Calculated properties

Calculations on SnPb3CGe3 (Amm2) with r²SCAN yield a volume of 27.5 Å³/atom.
Calculations on the Ag-Cu-Pd-Sn compound AgCuPdSn (Pmn21, No. 31) with PET-MAD-S 1.6 (machine-learned potential) yield a volume of 16.2 Å³/atom.
Calculations on the aluminum indium gallium arsenide AlIn2GaAs4 (P-42m, No. 111) with r²SCAN yield a volume of 25.5 Å³/atom.
Calculations on the Ni-Hg-Al compound NiHgAl4 (R-3m, No. 166) with MACE-MPA-0 (machine-learned potential) yield a volume of 17.7 Å³/atom.
With GGA-PBEsol, we obtain for the zinc cadmium oxide ZnCdO2 (P-4m2, No. 115) a volume of 13.9 Å³/atom.
Calculations on Cd2SeS (P-4m2) with PET-OMat-S (machine-learned potential) yield a volume of 28.0 Å³/atom.
With MACE-MPA-0 (machine-learned potential), we obtain for GeO2 (I41/amd, No. 141) a volume of 21.4 Å³/atom. Measurements on GeO2 (P42/mnm) find a volume of 9.23 Å³/atom (diffraction).
With GGA-PBEsol, we obtain for NbTaLiNaO6 (R3, No. 146) a volume of 11.3 Å³/atom.
Calculations on rock-salt YN (Fm-3m, No. 225) with PET-OMat-S (machine-learned potential) yield a volume of 14.7 Å³/atom. In the lab, it shows a volume of 14.50 Å³/atom (diffraction).
With r2SCAN+D4, we obtain for Sb4SeS3Te2 (Pm) a volume of 28.2 Å³/atom.
Calculations on geikielite (TiMgO3) (R-3, No. 148) with MACE-MPA-0 (machine-learned potential) yield a volume of 10.6 Å³/atom. Experiment gives it a volume of 10.25 Å³/atom (diffraction).
With GGA-PBEsol, we obtain for the mercury telluride HgTe (F-43m, No. 216) a volume of 34.6 Å³/atom. When it is measured, the volume is 33.50 Å³/atom (diffraction).
With GGA-PBEsol, we obtain for BiMg2Sb3O12 (Cmm2, No. 35) a volume of 11.7 Å³/atom.
With MACE-MPA-0 (machine-learned potential), we obtain for the lutetium cobalt boride LuCo3B2 (P6/mmm, No. 191) a volume of 10.6 Å³/atom. Experimentally, LuCo3B2 (P6/mmm) has a volume of 10.77 Å³/atom (diffraction).
With GGA-PBEsol, we obtain for Zn4S3O (Pm-3m, No. 221) a volume of 14.3 Å³/atom.
With optB88-vdW, we obtain for hexagonal perovskite NiRbCl3 (remark: not the ground state) a volume of 24.2 Å³/atom. In experiments on it, the volume is 24.74 Å³/atom (diffraction).
Calculations on L12 Fe3Pd (Pm-3m) with GGA-PBEsol yield a volume of 12.3 Å³/atom. In experiments on Fe3Pd (Pm-3m), the volume is 13.91 Å³/atom (diffraction).
With GGA-PBEsol, we obtain for Sn5CGe4 (Imm2) a volume of 25.6 Å³/atom.
With GGA-PBEsol, we obtain for the yttrium scandium tantalum oxide YScTa2O8 (P1, No. 1) a volume of 11.3 Å³/atom.
Calculations on B6PN5 (P31m) with GGA-PBE yield a volume of 6.9 Å³/atom.
With SevenNet-0+D3(BJ) (machine-learned potential), we obtain for hexagonal CdTe a volume of 34.8 Å³/atom. Measurements on CdTe (F-43m) find a volume of 34.01 Å³/atom (diffraction).
With GGA-PBEsol, we obtain for SnSi2 (Fddd) a volume of 24.4 Å³/atom.
Calculations on Pb4SSe3 (C2/m) with r²SCAN yield a volume of 28.8 Å³/atom.
With r²SCAN, we obtain for the sodium lithium tantalum oxide NaLiTa2O6 (R3, No. 146) a volume of 11.3 Å³/atom.